Formula & Symmetry & Functional & Result & experiment \\
\hline
TiHfO$_4$ & P2/c & r2SCAN meta-GGA & distance to the convex hull 17 meV per atom; cohesion energy 7.28 eV atom⁻¹; crystal density 7.67 g/cc; formation energy per atom including spin-orbit coupling -3.544 eV atom⁻¹ & TiHfO4 (Pbcn): density 7.21 g/cm³; TiHfO4 (orthorhombic alpha-PbO2 type, disordered, Pbcn): formation enthalpy -2034 kJ/mol (powder, 298 K, oxide-melt solution calorimetry with tabulated oxide enthalpies) \\
zinc-blende BeSe & - & r2SCAN meta-GGA & distance to the convex hull 0.0 meV per atom; cohesion energy 4.10 eV atom⁻¹; crystal density 4.25 g/cc & cohesive energy 725 kJ/mol (heats of formation), density 4.315 g/cm³ (sphalerite) \\
Hg$_2$(H$_4$TeO$_6$)(H$_6$TeO$_6$)·2H$_2$O & P-1 & r2SCAN+rVV10 & distance to the convex hull 19 meV per atom; cohesion energy 3.46 eV atom⁻¹; crystal density 4.53 g/cc; formation energy per atom including spin-orbit coupling -0.985 eV atom⁻¹ & - \\
WMn$_3$O$_6$ & R-3 & r2SCAN+U & distance to the convex hull 14 meV per atom; crystal density 6.18 g/cc & - \\